{"formula": "rock-salt magnesium oxide", "xc": "DFT (PBE)", "V/N [Å³/atom]": 9.6, "experiment": "volume 9.35 Å³/atom (300 K, diffraction)"}
{"formula": "tetragonal Fe7Co4Ni3", "sg": "P4mm", "xc": "MACE-MPA-0 (machine-learned potential)", "arithmetic mean of the Voigt and Reuss shear moduli [GPa]": 69.77, "Hill-averaged Young's modulus [GPa]": 186.0, "elastic stiffness constant C11 [GPa]": 226.7, "elastic stiffness constant C12 [GPa]": 172.2, "elastic stiffness constant C13 [GPa]": 167.1, "elastic stiffness constant C33 [GPa]": 211.0}
{"formula": "trigonal Hg3STe2", "sg": "P3m1", "case": "ε_[0001] = -0.75%, uniaxial", "xc": "PBE+D3", "V/N [Å³/atom]": 32.3}
{"formula": "rhombohedral In3ScO6", "sg": "R32", "xc": "DFT (PBEsol)", "remark": "doubtful: it includes the strain energy of another functional's geometry", "energy difference ΔE with respect to the R3 ordered configuration [meV atom⁻¹]": -0.650}
{"formula": "antifluorite Rb2S", "sg": "Fm-3m", "xc": "LAK", "remark": "without LO-TO splitting", "maximum zone-center phonon frequency (no LO-TO splitting) [cm-1]": 155}
{"formula": "cubic RuNiSi", "sg": "F-43m", "xc": "DFT (PBE)", "lowest zone-centre optic mode frequency (negative when imaginary) [cm-1]": 208.8}
{"formula": "monoclinic ordered Hf0.75Zr0.25Se1.25Te0.75", "sg": "Pm", "xc": "DFT (PBE)", "calculated bandgap [eV]": 0.00}
{"formula": "monoclinic Si8C3Ge5", "sg": "Cm", "case": "under biaxial strain of -1.2% in the (001) plane", "xc": "PET-OMat-S (machine-learned potential)", "strain-induced change in total energy [meV atom⁻¹]": 2.759, "mean in-plane stress σ∥ (positive = tensile) [GPa]": -0.781}